Computed values

hexagonal Ba3 C3 N3 Rh1 (P6_3/m) by r2SCAN → unit-cell parameter a 9.266 Å, c-axis length 5.813 Å, ρ 4.556 g/cm3, mean nearest-neighbour (NN) spacing 1.756 Å, shortest C–neighbor distance in the first coordination shell 1.231 Å, maximum distance from C to its first-shell neighbors 1.231 Å; vs measured: a = 9.233, c = 5.816 Å (293 K, synchrotron powder diffraction)
A15 Zr3Au by r2SCAN → unit-cell parameter a 5.510 Å, ρ 9.343 g/cm3, mean nearest-neighbour (NN) spacing 2.836 Å, shortest Au–neighbor distance in the first coordination shell 3.080 Å, maximum distance from Au to its first-shell neighbors 3.080 Å; vs measured: a = 5.482 Å (A15)
orthorhombic intermetallic Ni2Cu2Sn3 (Amm2) by PBEsol → unit-cell parameter a 3.758 Å, b lattice parameter 3.790 Å, c-axis length 16.26 Å, ρ 8.614 g/cm3, mean nearest-neighbour (NN) spacing 2.618 Å
Ba2SnO2S2 (P21/m) by r2SCAN → unit-cell parameter a 6.882 Å, b lattice parameter 6.302 Å, c-axis length 7.991 Å, ρ 4.903 g/cm3, mean nearest-neighbour (NN) spacing 2.303 Å, lattice angle β of the conventional cell 106.9 degrees